Computed values

r2SCAN run on intermetallic Tb2Ni2In in Cmmm finished: volume = 20.3 A^3/atom
r2SCAN+rVV10 run on C16H14O4S in P-1 finished: heat of formation = -0.21 eV per atom
r2SCAN run on intermetallic Ca3Ag2Zn in Cmmm finished: volume = 24.8 A^3/atom
r2SCAN run on Mo2N (dimolybdenum nitride) in Pmm2 finished: volume = 12.0 A^3/atom; vs experiment: Mo2N (I41/amd): volume = 11.76 Å³/atom (diffraction)